First-principles data

- Au2Ag3 (space group R-3m): r²SCAN+rVV10 cell volume per atom 17 Å3/atom
- KNa4Cl5 (space group R-3m): AM05 cell volume per atom 25 Å3/atom
- wurtzite cadmium sulfide (space group P63mc), +2% [0001] uniaxial strain, lateral dimensions fixed: r²SCAN (remark: without LO-TO splitting) highest optical phonon frequency at Γ 286 cm-1; vs lab value: CdS (F-43m): highest zone-centre phonon 246 cm⁻¹ (film, 4.1 nm, 100 K, in situ resonant Raman)
- Cd8SeTe7 (space group P-4m2): Stillinger-Weber (force field) (remark: without LO-TO splitting) highest optical phonon frequency at Γ 226 cm-1
- SiGe (space group P63mc): LDA cell volume per atom 21 Å3/atom
- AlRhF6 (space group R-3): HSE06 compression modulus 45 GPa
- Al7PAs4Sb2 (space group R3m): PET-MAD-S 1.6 (machine-learned potential) elastic constant C44 33.08 GPa, ν_H 0.262, empirically predicted hardness H_V 5.422 GPa, polycrystalline P-wave velocity 5.469 km/s, transverse sound velocity v_t of the polycrystalline aggregate 3.108 km/s, θ_D from elastic constants 354.9 K
- Mn2N (space group P63/mmc), +3.6% biaxial strain in the (0001) plane: TPSS electronic density of states near the Fermi level (within about 0.2 eV) 0.817 states/eV per atom, E_strain 40.27 meV/atom, mean in-plane stress σ_∥ (positive = tensile) 19.89 GPa
- Ir2NiAu2 (space group R-3m): optB88-vdW electronic density of states near the Fermi level (within about 0.2 eV) 1.048 states/eV per atom, near-E_F spin polarization -9.14 %, highest spin moment of any atom 0.134 μB
- K4Na3AgO4 (space group I-42m): r²SCAN cell volume per atom 16 Å3/atom
- NbRuPd (space group P63/mmc): vdW-DF-cx electronic density of states near the Fermi level (within about 0.2 eV) 0.723 states/eV per atom
- AsSe3S2F (space group P1): rVV10 (remark: doubtful: the cell and its end members may not have kept one structure) ΔH_mix relative to AsS5F (P1) and AsSe5F (P1) 10.79 meV/atom
- InGa3P2Sb2 (space group P3m1), ε_biax = +1.5% in the (0001) plane: r²SCAN ε_⊥ (normal to the (0001) plane) -0.567 %
- NaAg3TiS4 (space group P-43m): PBEsol elastic constant C44 9.36 GPa, ν_H 0.353, polycrystalline P-wave velocity 3.748 km/s, transverse sound velocity v_t of the polycrystalline aggregate 1.786 km/s, θ_D from elastic constants 209.7 K
- Rb2NaZnF6 (space group Fm-3m): PET-MAD-S 1.6 (machine-learned potential) Hill-averaged shear modulus G_H 22.89 GPa, Hill-averaged Young's modulus 58.63 GPa, ν_H 0.281, polycrystalline P-wave velocity 4.236 km/s, transverse sound velocity v_t of the polycrystalline aggregate 2.340 km/s, θ_D from elastic constants 316.0 K
- ZnRh2 (space group Fd-3m): PET-OMat-S (machine-learned potential) Hill-averaged shear modulus G_H 43.02 GPa, Hill-averaged Young's modulus 118.9 GPa, elastic constant C11 196.5 GPa, elastic constant C12 152.5 GPa, elastic constant C44 67.22 GPa, ν_H 0.382
- L12 CrPt3 (space group Pm-3m): LDA magnetic moment 0.6 μ_B/atom; vs lab value: saturation moment per atom 0.63 μB (spontaneous magnetization)
- magnesium metagermanate (MgGeO3) (space group C2/m): evGW@r²SCAN theoretical electronic band gap 6.5 eV; vs lab value: MgGeO3 (Pbca): optical gap 5.68 eV (polycrystal, 295 K, diffuse reflectance)
- Ge3C (space group R-3m), ε_biax = +2.4% in the (0001) plane: PBEsol wavenumber of the lowest-lying optical phonon at the Brillouin zone centre (negative if imaginary) 51.55 cm-1
- MnFeCo2Ni8 (space group Fmm2): HSE06 (remark: doubtful: the cell isn't fully relaxed) ΔE_f -0.2 eV per atom
- NiPt3Al8 (space group Pm-3m): r²SCAN wavenumber of the lowest-lying optical phonon at the Brillouin zone centre (negative if imaginary) 108.3 cm-1
- Sc4HfCd (space group P4/mmm): rev-vdW-DF2 (remark: doubtful: it includes the strain energy of another functional's geometry) ΔE_f -0.1 eV per atom
- LaBrClI (space group Pm), +3.38% shear deformation between [100] and [010]: HSE06 theoretical electronic band gap 3.9 eV
- Ga3AlPAs3 (space group R3m): PBEsol density 4.630 g cm⁻³, mean NN distance 2.413 Å, length of lattice vector a 3.966 Å, c-axis lattice parameter 38.86 Å, average Ga-site bond length (4 nearest neighbors) 2.425 Å